Computed values

PET-OMAD-S+D3(BJ) (machine-learned potential) gives rhombohedral ScSbSe2Te (space group R3m, No. 160) a mean atomic volume of 24.6 Å3/atom.
DFT (PBEsol) predicts that CoNi4Si10 (space group I4/m) has a mean atomic volume of 12.8 Å3/atom.
DFT (PBEsol) gives tetragonal SrRu2As2 (space group I4/mmm, No. 139) (under uniaxial strain of -1% in the [100] direction) a mean atomic volume of 19.0 Å3/atom.
DFT-LDA predicts that trigonal CuSbPCl (space group P3m1, No. 156) ((0001) in-plane biaxial strain of -2.25%) has a mean atomic volume of 19.5 Å3/atom.
PBE+U gives Rb3CrSi2O7 (space group C2/c) a mean atomic volume of 18.2 Å3/atom.
DFT (PBEsol) predicts that orthorhombic KBiCrO3 (space group Imm2, No. 44) has a mean atomic volume of 14.7 Å3/atom.
vdW-DF-C09 gives Mg4SnSe4Te (space group R3m) a mean atomic volume of 23.1 Å3/atom.
DFT (PBE) predicts that orthorhombic HfAlB4 (space group Pmmm, No. 47) has a mean atomic volume of 9.3 Å3/atom.
DFT-LDA gives tetragonal NaAg2AsS4 (space group I-42m, No. 121) a mean atomic volume of 22.1 Å3/atom.
r2SCAN meta-GGA gives defect chalcopyrite ZnGa2S4 (space group I-4, No. 82) (under uniaxial strain of -0.5% in the [100] direction) a mean atomic volume of 20.9 Å3/atom.
WC predicts that monoclinic Al4P3As (space group Pm, No. 6) has a mean atomic volume of 21.3 Å3/atom.
r2SCAN meta-GGA gives Si4C3Ge (space group P-4m2) a mean atomic volume of 12.4 Å3/atom.
EAM (force field) gives cubic Ag (space group Fm-3m, No. 225) (under uniaxial strain of +3.6% in the [110] direction) a mean atomic volume of 17.2 Å3/atom. Experiment gives unstrained Ag (Fm-3m) a volume of 16.87 Å³/atom (diffraction).
SevenNet-l3i5 (machine-learned potential) predicts that orthorhombic NiCu2Al (space group Cmmm, No. 65) has a mean atomic volume of 12.2 Å3/atom.
DFT (PBE) gives orthorhombic Li4V2Ga (space group Pbam, No. 55) a mean atomic volume of 18.4 Å3/atom.
PET-OMAD-S (machine-learned potential) gives trigonal GeSb2Te4 a mean atomic volume of 28.8 Å3/atom.
DFT (PBE) gives Co4GeTi (space group P-6m2) (at 5 GPa) a mean atomic volume of 11.5 Å3/atom.
r2SCAN meta-GGA predicts that tetragonal TiSiN (space group I41md, No. 109) ((001) in-plane biaxial strain of +0.8%) has a mean atomic volume of 11.5 Å3/atom.
PET-OMat-S (machine-learned potential) gives cubic MgMn2S4 (space group Fd-3m, No. 227) (under uniaxial strain of -1.5% in the [110] direction) a mean atomic volume of 19.9 Å3/atom.
PET-OMat-S (machine-learned potential) predicts that trigonal PbSi7C8 (space group P3m1, No. 156) has a mean atomic volume of 11.4 Å3/atom.
MS2 predicts that TaMo (space group Pm-3m) has a mean atomic volume of 16.4 Å3/atom.
DFT (PBE) gives GaAlNP (space group Pmm2) a mean atomic volume of 15.5 Å3/atom.
GFN1-xTB (tight binding) gives orthorhombic AlB4As5 (space group Fmm2, No. 42) a mean atomic volume of 15.9 Å3/atom.
SevenNet-0 (machine-learned potential) predicts that orthorhombic RuCo2Cu (space group Imm2, No. 44) has a mean atomic volume of 12.1 Å3/atom.
PET-MAD-S 1.6 (machine-learned potential) gives monoclinic PtPd3Si4 (space group Pm, No. 6) ((010) in-plane biaxial strain of +1.2%) a mean atomic volume of 14.9 Å3/atom.
DFT (PBE) predicts that tetragonal In2AlP2Sb (space group I-4m2, No. 119) ((001) in-plane biaxial strain of +0.75%) has a mean atomic volume of 27.4 Å3/atom.
PET-OMat-S+D3(BJ) (machine-learned potential) predicts that Ge5SiN8 (space group R-3m) (+1.5% biaxial strain in the (0001) plane) has a mean atomic volume of 10.0 Å3/atom.
PET-OMat-S (machine-learned potential) predicts that Be2Ir4GaAl (space group R-3m) has a mean atomic volume of 12.6 Å3/atom.
AM05 predicts that A15-type V3Ge has a mean atomic volume of 13.0 Å3/atom. Measurements on V3Ge (Pm-3n) find a volume of 13.55 Å³/atom (diffraction).
SevenNet-l3i5 (machine-learned potential) gives rhombohedral SbB4As5 (space group R3m, No. 160) a mean atomic volume of 16.1 Å3/atom.
PET-OMat-S (machine-learned potential) gives tetragonal TiVO4 (space group I-4m2, No. 119) a mean atomic volume of 11.6 Å3/atom.
revPBE gives tetragonal Sr4As2O (space group I4/mmm, No. 139) (under uniaxial strain of -1.5% in the [110] direction) a mean atomic volume of 28.6 Å3/atom.